First-principles data

CdZnF4 in Cmmm, orthorhombic by PBEsol → formation energy -2.19 eV/atom
AlB2-type ZrB2 in P6/mmm, hexagonal by PBEsol → computed band gap 0.00 eV
GeSnF4 in P4/nmm, tetragonal by LDA (remark: doubtful: it includes the strain energy of another functional's geometry) → formation energy -2.20 eV/atom
Sr2TiNbO6 in P4/mmm, tetragonal by LDA → elastic constant C33 404.7 GPa, elastic constant C44 95.34 GPa, Poisson's ratio (Hill average) 0.263, longitudinal speed of sound in a polycrystal 7.950 km/s, transverse speed of sound in a polycrystal 4.511 km/s, elastic Debye temperature 649.8 K
Sn3SiO8 in Immm, orthorhombic by PBEsol → hole mass (harmonic mean over directions) 1.375 m_e, shear modulus (Hill average) 90.33 GPa, Young's modulus (Hill average) 236.2 GPa, Poisson's ratio (Hill average) 0.308, longitudinal speed of sound in a polycrystal 7.129 km/s
Ge4NF4Cl, sheet by SCAN (remark: doubtful) → electron affinity 2.15 eV
Fe3Sn in Fm-3m, cubic by PBEsol → volume 12.9 Å³/atom [measured: Fe3Sn (P63/mmc): volume 13.98 Å³/atom (diffraction)]
Ti2NbC2N in I4mm, tetragonal by PBEsol → density 6.194 g/cm³, mean distance to the nearest neighbour 2.116 Å, lattice constant a 3.062 Å, lattice constant c 12.96 Å, mean distance from the Nb site to its 6 nearest neighbours 2.174 Å